First-principles data

compound & symmetry & theory & result & measured \\
\hline
CaAu(BF4)F6 & #148 & DFT-HSE06 & theoretical least direct gap 4.25 eV & - \\
MgGe(SO4)3 & #161 & DFT-HSE06 & theoretical least direct gap 4.85 eV & - \\
KH2S3 & P1 & DFT-HSE06 & theoretical least direct gap 3.23 eV & - \\
LiBiSI2 & #156 & r2SCAN+D4 & theoretical least direct gap 1.17 eV & - \\
InAlS3 & P31c & DFT-HSE06 & theoretical least direct gap 2.76 eV & - \\
GeSi & R-3m & DFT-HSE06 & theoretical least direct gap 1.19 eV; theoretical band gap with spin-orbit coupling 0.86 eV & Si0.5Ge0.5 (alloy, amorphous): optical gap = 1.43 eV (film, hydrogenated a-Si,Ge:H, about 50 at.% Ge, magnetron sputtered, Tauc plot) \\
Sr3CaO4 & Pm-3m & DFT-HSE06 & theoretical least direct gap 4.86 eV & - \\
zinc-blende InP & F-43m & DFT-HSE06 & theoretical least direct gap 1.36 eV; density 4.70 g/cm³ & band gap = 1.34 eV (zincblende, 300 K), density = 4.81 g/cm³ (cubic, 300 K) \\
gallium vanadate & #63 & DFT-HSE06 & theoretical least direct gap 4.84 eV & - \\
K2Ag8MnAl5F28 & #3 & DFT-HSE06 & theoretical least direct gap 3.25 eV; theoretical band gap with spin-orbit coupling 3.20 eV & - \\
CaLu2O4 & #63 & DFT-HSE06 & theoretical least direct gap 4.97 eV & - \\
LaTa2VO9 & #33 & DFT-HSE06 & theoretical least direct gap 3.44 eV & - \\
Be2SiC2 & #137 & DFT-HSE06 & theoretical least direct gap 1.94 eV & - \\
Rb4SnGeSi2 & #82 & DFT-HSE06 & theoretical least direct gap 1.72 eV; theoretical band gap with spin-orbit coupling 1.56 eV & - \\
BiSbTe & #62 & DFT-HSE06 & theoretical least direct gap 0.08 eV; theoretical band gap with spin-orbit coupling 0.00 eV & - \\
HgGa2O4 & #227 & DFT-HSE06 & theoretical least direct gap 2.22 eV; theoretical band gap with spin-orbit coupling 2.13 eV; density 8.20 g/cm³; energy above competing phases 44 meV/atom & - \\
Al4CON2 & #121 & DFT-HSE06 & theoretical least direct gap 3.60 eV & - \\
zinc silicate & #122 & DFT-HSE06 & theoretical least direct gap 4.80 eV & Zn2SiO4 (willemite, R-3): band gap = 5.4 eV \\
Mg3HgS4 & #215 & DFT-HSE06 & theoretical least direct gap 2.98 eV; theoretical band gap with spin-orbit coupling 2.94 eV & - \\
NaMgAlB26C6N20 & #143 & DFT-HSE06 & theoretical least direct gap 0.78 eV & - \\
Ca2Si3O8 & #2 & DFT-HSE06 & theoretical least direct gap 6.14 eV; density 2.13 g/cm³; energy above competing phases 22 meV/atom & - \\
potassium molybdate & #12 & DFT-HSE06 & theoretical least direct gap 6.02 eV; theoretical band gap with spin-orbit coupling 5.87 eV & - \\
strontium germanate & #88 & DFT-HSE06 & theoretical least direct gap 4.02 eV & SrGeO3 (cubic perovskite, Pm-3m): smallest direct gap = 3.5 eV \\
Ca3Ta4O12F2 & #166 & DFT-HSE06 & theoretical least direct gap 5.40 eV; density 6.30 g/cm³; energy above competing phases 19 meV/atom & - \\
Cs2ZrTe3O12 & #166 & DFT-HSE06 & theoretical least direct gap 3.99 eV & - \\
Ta2Mo2O11 & R-3m & DFT-HSE06 & theoretical least direct gap 4.06 eV & - \\
Ba2Sr2Ca2H7Cl4F & #25 & DFT-HSE06 & theoretical least direct gap 3.32 eV; theoretical band gap with spin-orbit coupling 3.02 eV & - \\
Mg15TeSe2S12 & #44 & DFT-r2SCAN & theoretical least direct gap 1.70 eV & - \\
rubidium perrhenate & #62 & DFT-HSE06 & theoretical least direct gap 6.02 eV & - \\
boron phosphide & #186 & DFT-HSE06 & theoretical least direct gap 3.83 eV; density 3.00 g/cm³ & BP (F-43m): smallest direct gap = 4.25 eV (film, photo- and electroreflectance); BP (sphalerite, F-43m): density = 2.9 g/cm³ (low-temperature form) \\
Be3CrO6 & #113 & DFT-HSE06 & theoretical least direct gap 4.06 eV & - \\
PbSnF8 & C2/m & DFT-HSE06 & theoretical least direct gap 4.17 eV; theoretical band gap with spin-orbit coupling 4.15 eV & - \\